ilmenite magnesium titanate by r2SCAN+rVV10 → calculated band gap E_g 4.1 eV; vs lab value: band gap 3.7 eV (298 K)
Mg2Ga2Se3S2 (P-3m1) by DD-r2SCANH with spin-orbit coupling → calculated band gap E_g 1.9 eV
orthorhombic Ca2 O5 W1 (Pnma, No. 62) by HSE06 → calculated band gap E_g 4.2 eV
ThRu3B2 (P6/mmm) by r²SCAN → calculated band gap E_g 0.0 eV; vs lab value: band gap 0 eV (hP6 (CaCu5 type), a metal, no gap)
monoclinic Na1 O8 Tm1 W2 (P2/c, No. 13) by an optimally tuned hybrid (remark: 4f levels left out) → calculated band gap E_g 5.6 eV
triclinic Al7 O24 Sc1 Y8 (P-1, No. 2) by r2SCAN0 → calculated band gap E_g 8.1 eV
orthorhombic Ag1 B1 O4 Zn2 (Pmn21, No. 31) by HSE06 → calculated band gap E_g 2.4 eV
monoclinic rubidium rhodizonate (RbC3O3) (C2/m, No. 12) by HSE06 → calculated band gap E_g 1.6 eV
orthorhombic N3 O1 Ti8 (Cmmm, No. 65) by r²SCAN → calculated band gap E_g 0.0 eV
tetragonal Ge1 In2 Te1 (I-42d, No. 122) by HSE06 → calculated band gap E_g 0.4 eV
Pt7Sn8OsS8 (P1) by r²SCAN → calculated band gap E_g 0.0 eV
orthorhombic Cl3 Li1 Zn1 (Cmc21, No. 36) by HSE06 → calculated band gap E_g 5.9 eV
triclinic Cd8 Pd1 Te12 Zn3 (P1, No. 1) by HSE06 → calculated band gap E_g 0.6 eV
Mo2AlC MAX phase (P63/mmc, No. 194) by r²SCAN → calculated band gap E_g 0.0 eV
orthorhombic O4 Sr1 Tm2 (Pnma, No. 62) by r²SCAN (remark: 4f levels left out) → calculated band gap E_g 4.4 eV
cubic barium stannate (Pm-3m, No. 221) by DD-r2SCANH with spin-orbit coupling → calculated band gap E_g 3.6 eV; vs lab value: band gap 2.95 eV (cubic perovskite, single crystal, optical transmission)
Ag16Hg8Ge7TcO32 (P2) by HSE06 → calculated band gap E_g 0.0 eV
Cs8Mg4MoO4(SeO4)7·24H2O (P1) by HSE06 → calculated band gap E_g 6.2 eV
monoclinic ordered ZnSnSb1.5As0.5 (C2, No. 5) by HSE06 with spin-orbit coupling → calculated band gap E_g 0.3 eV
tetragonal ordered Mg0.4Cd0.2Zn0.4S (I-4m2, No. 119) by DD-RSH-CAM with spin-orbit coupling → calculated band gap E_g 4.2 eV
CaPt3O6 (Cmmm) by r2SCAN+rVV10 → calculated band gap E_g 0.3 eV
orthorhombic As1 Dy2 Se1 (Pmmn, No. 59) by r2SCAN+rVV10 (remark: 4f levels left out) → calculated band gap E_g 0.0 eV
tetragonal zinc cyanamide (ZnCN2) (I-42d, No. 122), start: r²SCAN by GW (G0W0 from r2SCAN) → calculated band gap E_g 5.6 eV; vs lab value: band gap 4.32 eV (indirect gap)
orthorhombic Hf2 Mg1 N3 (Pnma, No. 62) by r2SCAN+rVV10 → calculated band gap E_g 0.0 eV
tetragonal Ga1 K1 Te2 (I4/mcm, No. 140) by r2SCAN+rVV10 → calculated band gap E_g 0.9 eV
monoclinic Bi1 Sc1 Se3 (P21/m, No. 11) by HSE06 → calculated band gap E_g 1.5 eV
orthorhombic Gd7 Ni2 Te2 (Imm2, No. 44) by HSE06 → calculated band gap E_g 0.0 eV
monoclinic Bi2 O7 Si2 (C2/m, No. 12) by r²SCAN → calculated band gap E_g 2.7 eV
MgTa2O6 (Pm-3) by HSE06 → calculated band gap E_g 4.5 eV; vs lab value: MgTa2O6 (P42/mnm): band gap 4.28 eV (absorption edge in optical transmission)
Cu2SiO3 (P212121) by HSE06 → calculated band gap E_g 1.7 eV
cubic strontium titanate by HSE06 → calculated band gap E_g 3.4 eV; vs lab value: band gap 3.2 eV (298 K)
monoclinic Ge1 O8 Ti3 (P2/m, No. 10) by PBE0 → calculated band gap E_g 4.0 eV